Simulation summary

| crystal | symmetry | theory | result | measured |
|---|---|---|---|---|
| triclinic Sc2Si2O7 | No. 2 | HSE | calculated lowest direct bandgap 5.78 eV | - |
| tetragonal Pb2ZrTiO6 | No. 99 | HSE | calculated lowest direct bandgap 3.94 eV | - |
| NaCl·2H2O | P21/c | HSE | calculated lowest direct bandgap 6.66 eV | - |
| rhombohedral ZrTi7V16O56 | No. 148 | HSE | calculated lowest direct bandgap 3.55 eV; calculated fundamental gap including spin–orbit effects 3.55 eV | - |
| tetragonal MgHgSn2P4 | No. 82 | HSE | calculated lowest direct bandgap 1.35 eV | - |
| orthorhombic Lu2PdO4 | No. 64 | HSE | calculated lowest direct bandgap 2.11 eV | - |
| monoclinic AgBi3S5 | No. 12 | HSE | calculated lowest direct bandgap 1.12 eV; calculated fundamental gap including spin–orbit effects 0.60 eV | band gap = 0.6 eV (polycrystal, 295 K, diffuse reflectance absorption edge) |
| BaZrN2 | P4/nmm | HSE | calculated lowest direct bandgap 2.07 eV; calculated fundamental gap including spin–orbit effects 2.01 eV | smallest direct gap = 1.99 eV (298 K, diffuse reflectance), band gap = 1.97 eV (polycrystal, optical absorption edge) |